First-principles data

| Formula | Symmetry | Case | Functional | Remark | Result | lab value |
|---|---|---|---|---|---|---|
| InSbO4 | P2/c | - | r2SCAN | - | mean atomic volume 12.1 Å³/atom | - |
| CaZn2As2 | P-3m1 | - | r²SCAN+rVV10 | - | mean atomic volume 20.5 Å³/atom | volume 21.03 Å³/atom (diffraction) |
| GaAs–50% GaSb solid solution with 10^17.5 cm⁻³ Zn doping, grown at 550 °C (anion share 0.3) | - | - | VASP (PBEsol with hybrid band edges) | an upper limit | log₁₀ of the charge carried by compensating defects in e per cm³ 12 | - |
| Si: silicon with 2 B and 1 N added, and 2 Si removed, in charge state −1, structure b4ac69 | - | - | Our DFT code (PBEsol) | - | energy relative to the starting structure -0.34 eV | - |
| KNaTiO3 | C2/c | - | r2SCAN | - | magnetic moment 0.00 μ_B/atom | - |
| Mg2RuH6 | Fm-3m | (111) surface | r²SCAN+rVV10 | - | ionisation energy 5.61 eV | - |
| (001) LaRu2Ge2 surface | I4/mmm, tetragonal | another cut of the same face | r2SCAN | - | γ_surf 1.28 J m-2 | - |
| CsBaPt2 | Pmmn, orthorhombic | - | PBE | - | magnetic moment 0.00 μ_B/atom | - |
| LaRhGe | Pmmn | (001) surface | r²SCAN+rVV10 | - | work function φ 2.58 eV | - |
| PrCo2B2 | I4/mmm, tetragonal | - | r2SCAN | 4f moments left out | magnetic moment 0.00 μ_B/atom | saturation moment per atom 0.334 μB |
| V3B2 | P4/mbm, tetragonal | - | r2SCAN | - | formation energy from the elements -0.80 eV/atom | formation enthalpy -72.6 kcal/mol (298 K) |
| CaTe | P63/mmc, hexagonal | - | HSE06 | - | calculated bandgap energy 2.43 eV | CaTe (Fm-3m): optical gap 4.1 eV |
| NbZnB | Cmcm, orthorhombic | - | r2SCAN | - | magnetic moment 0.00 μ_B/atom | - |
| 1.5-micron-thick GaP with 5E15/cm³ doping | - | - | VASP (PBE) | an upper limit | decimal logarithm of the current density due to tunnelling at breakdown -20 A/cm² | - |
| Bi5SbO8(PO4)2 | P2, monoclinic | - | HSE06 | - | calculated bandgap energy 2.31 eV | - |
| WS2, doped with 10^19.5 cm⁻³ Nb, grown at 1000 °C with anion share 0.75 and 10^−3.5 bar of hydrogen, annealed at 425 °C | - | - | VASP (PBEsol) | hydrogen from H2 or its compound with the anion, whichever gives it the lower chemical potential | log₁₀(p/cm⁻³) 18.99; dopant chemical potential relative to saturation -0.852 eV | - |
| K2NiF4-type Cs2CdCl4 | - | - | r²SCAN+rVV10 | - | crystal density 3.74 g/cm³; decomposition energy ΔEd (compound minus competing phases) -2 meV per atom; E_coh 3.17 eV/atom | - |
| LiGaGeO4 | P4122, tetragonal | - | r²SCAN+rVV10 | - | me* 0.35 m_0 | - |
| YPt2Sn | P63/mmc | - | PBEsol | - | calculated bandgap energy 0.00 eV | - |
| ordered Cs0.5K0.5MgF3 | Fm-3m, cubic | gap: HSE06, wavelength: 589, thickness: 500 | r²SCAN with independent particles and HSE06's gap | - | variation of the optical absorption onset with polarisation 0.00 eV; absorption coefficient at 589 nm 0.00 per μm; electronic contribution to the relative permittivity at the independent-particle level 2.20; Abbe number Vd 104.1 | - |
| Zr2Ru3Sb2 | R3m, rhombohedral | - | r2SCAN | - | mean atomic volume 18.4 Å³/atom | - |
| Nb-doped WSe2 (10^19.6 cm⁻³) grown at 1100 °C with an anion share of 0.3 | - | - | HSE06 defect energies with mass action | an upper limit | log₁₀ of the charge carried by compensating defects in e per cm³ 12 | - |
| NaAcTe2 | R-3m, rhombohedral | - | r²SCAN+rVV10 | - | mean atomic volume 36.3 Å³/atom | - |
| ZrOF | P21/c, monoclinic | - | HSE06 | - | calculated minimum direct band gap 0.76 eV | - |